DFT results

Calculations on LaNbO4 (P-4m2) with r²SCAN0 yield a calculated smallest direct gap of 4.483 eV. In experiments on LaNbO4 (monoclinic fergusonite, C2/c), the band gap is 4.35 eV (powder, UV-vis diffuse reflectance).
With PBEsol, we obtain for Ba3Ti2ZrO9 (Cmmm) a formation energy of -3.2 eV/atom.
With PBEsol0, we obtain for rhombohedral YInSc2O6 (R32) a calculated smallest direct gap of 4.461 eV.
With PBEsol, we obtain for trigonal GdScO3 (P3m1) a volume of 12 Å³/atom. In experiments on GdScO3 (Pnma), the volume is 12.47 Å³/atom (diffraction).